Zr<sub>2</sub>CoRh [Cmmm, #65] / BEEF-vdW / mean atomic volume: 17.1 A^3/atom
C<sub>16</sub>H<sub>8</sub>N<sub>2</sub> [P-1, #2], at p = 2 GPa / PET-OMat-S+D3(BJ) (machine-learned potential) / mean atomic volume: 9.1 A^3/atom [experiment: C16H8N2 (P-1) at ambient pressure: volume 10.38 Å³/atom (103 K, diffraction)]
tetragonal BaTiO<sub>3</sub> [P4mm, #99] / r2SCAN / mean atomic volume: 13.0 A^3/atom [experiment: volume 12.81 Å³/atom (298 K, diffraction)]
Ti<sub>3</sub>Pd<sub>4</sub>Si<sub>4</sub> [Immm, #71] / HSE06 / mean atomic volume: 14.8 A^3/atom
Sc<sub>6</sub>C<sub>3</sub>N<sub>2</sub> [R-3m, #166] / PBEsol / mean atomic volume: 14.9 A^3/atom
NaCl-type SnTe, uniaxially strained by +1% along [111] / vdW-DF-cx / mean atomic volume: 31.6 A^3/atom [experiment: unstrained SnTe (Fm-3m): volume 31.11 Å³/atom (diffraction)]
pyrite-type PbO2 [Pa-3], +1% uniaxial strain along [111] / r2SCAN / mean atomic volume: 13.0 A^3/atom [experiment: unstrained PbO2 (P42/mnm): volume 13.88 Å³/atom (diffraction)]
CdZnSnSe<sub>4</sub> [I-4, #82] / r2SCAN / mean atomic volume: 27.5 A^3/atom
C<sub>5</sub>H<sub>8</sub>NO<sub>3</sub>PS [P2<sub>1</sub>/c, #14], at p = 4.5 GPa / rVV10 / mean atomic volume: 8.8 A^3/atom [experiment: C5H8NO3PS (P21/c) at ambient pressure: volume 10.47 Å³/atom (180 K, diffraction)]
β-GaS [P6<sub>3</sub>/mmc, #194], at p = 4 GPa / r2SCAN+D3(BJ) / mean atomic volume: 19.6 A^3/atom [experiment: GaS (P63/mmc) at ambient pressure: volume 21.57 Å³/atom (diffraction)]
Cs<sub>2</sub>RbTl<sub>3</sub>I<sub>6</sub> [C2/m, #12], (001) in-plane biaxial strain of -1.2% / PET-OMat-S (machine-learned potential) / mean atomic volume: 50.8 A^3/atom
RuIr [P-3m1, #164], (0001) in-plane biaxial strain of -3% / MACE-MPA-0 (machine-learned potential) / mean atomic volume: 13.6 A^3/atom
MnFePtCo [Imm2, #44], uniaxially strained by -1.2% along [100] / HSE06 (remark: doubtful: it relaxed to a cell whose proportions differ from the given one's by over 8%) / mean atomic volume: 14.1 A^3/atom
IrCu<sub>11</sub> [P-62m, #189], (11-20) in-plane biaxial strain of +1.5% / PET-OMat-S (machine-learned potential) / mean atomic volume: 12.3 A^3/atom
Cu<sub>6</sub>S<sub>3</sub>Se<sub>2</sub>Te [R3m, #160] / MACE-MPA-0 (machine-learned potential) / mean atomic volume: 20.1 A^3/atom
Ba<sub>2</sub>CuO<sub>3</sub> [Immm, #71], (001) in-plane biaxial strain of -0.8% / PET-OMAD-S (machine-learned potential) / mean atomic volume: 16.5 A^3/atom
C<sub>4</sub>H<sub>8</sub>N<sub>2</sub>O<sub>2</sub>Se [P-1, #2], uniaxially strained by +3% along [010] / r2SCAN+D3(BJ) / mean atomic volume: 9.7 A^3/atom
W<sub>5</sub>Ge [Cmmm, #65] / SevenNet-l3i5 (machine-learned potential) / mean atomic volume: 15.9 A^3/atom
Ba<sub>3</sub>Sr<sub>5</sub>Ti<sub>8</sub>O<sub>24</sub> [P4/mmm, #123], (110) in-plane biaxial strain of +3% / rigid-ion Morse (force field) / mean atomic volume: 12.9 A^3/atom
Fe<sub>4</sub>Pd<sub>4</sub>Ni<sub>5</sub> [I4/m, #87] / PET-OMat-S (machine-learned potential) / mean atomic volume: 12.7 A^3/atom
Y<sub>8</sub>Te<sub>3</sub> [C2/m, #12] / r2SCAN / mean atomic volume: 30.1 A^3/atom
HfZrTi<sub>2</sub>Si<sub>8</sub> [Pm, #6] / r2SCAN / mean atomic volume: 15.4 A^3/atom
C<sub>2</sub>H<sub>12</sub>Ga<sub>2</sub>N<sub>2</sub> [P2<sub>1</sub>/c, #14], at p = 4 GPa / r2SCAN+rVV10 / mean atomic volume: 7.7 A^3/atom
PbMn<sub>2</sub>F<sub>6</sub> [P-31m, #162], spin-unpolarized / optB88-vdW / mean atomic volume: 13.9 A^3/atom